## tetragonal Al$_{6}$CrZr (P4/mmm)
r²SCAN results
nearest-neighbour Al–Al distance: 2.76 Å
nearest-neighbour bond length d(Cr–Al): 2.76 Å
nearest-neighbour bond length d(Zr–Al): 2.76 Å

## tetragonal GeLa$_{8}$Sb$_{5}$ (I-4)
r2SCAN+rVV10 results
shear modulus G: 29.1 GPa
E: 74.8 GPa
ν: 0.29
crystal density: 6.67 g/cc
bulk modulus of elasticity: 58.4 GPa
elastic anisotropy index Aᵁ: 0.27

## orthorhombic GaMn$_{5}$V$_{6}$ (Immm)
r2SCAN + spin-orbit coupling results
magnetocrystalline anisotropy constant: 0.049 MJ/m³
magnetocrystalline anisotropy energy: 0.0045 meV per magnetic atom

## hexagonal PdSrZn (P6$_{3}$/mmc)
r²SCAN results
electronic density of states at the Fermi level N(E$_{F}$): 0.40 per eV per atom

## ScTi2NbN4 (P2/m)
r²SCAN results
interband ε$_{2}$ at 0.5 eV: 63
interband ε$_{2}$ at 0.75 eV: 40
interband ε$_{2}$ at 1 eV: 16
interband ε$_{2}$ at 1.25 eV: 9.4
interband ε$_{2}$ at 1.5 eV: 5.2
interband ε$_{2}$ at 2 eV: 2.8

## LaAg2BiO2Se2 (P4mm)
r2SCAN + spin-orbit coupling results
spin-splitting energy ΔE (VB): 0.00 meV
conduction-band spin splitting: 21 meV
k-linear conduction-band spin-splitting coefficient: 0.66 eV Å

## monoclinic Ca$_{3}$Ce$_{2}$HfN$_{6}$ (C2/m)
r²SCAN results
conduction-band effective mass: 8.40 m₀

## monoclinic Rb$_{6}$S$_{25}$Ta$_{4}$ (C2/c)
r2SCAN+rVV10 results
V/N: 26.7 Å^3/atom
observed: volume 26.71 Å³/atom (200 K, diffraction)